parawollastonite (CaSiO3): calculated and measured properties

Density
- calculated, r²SCAN: 2.91 g/cm³
- calculated, r²SCAN0: 2.95 g/cm³
- expt.: 2.905 g/cm³
- expt.: 2.9 g/cm³ (wollastonite 2M, X-ray density)

Volume
- calculated, r²SCAN: 13.25 Å³/atom
- calculated, r²SCAN0: 13.09 Å³/atom
- expt.: 13.24 Å³/atom (diffraction)
- expt.: 13.22 Å³/atom (diffraction)
- expt.: 13.25 Å³/atom (diffraction)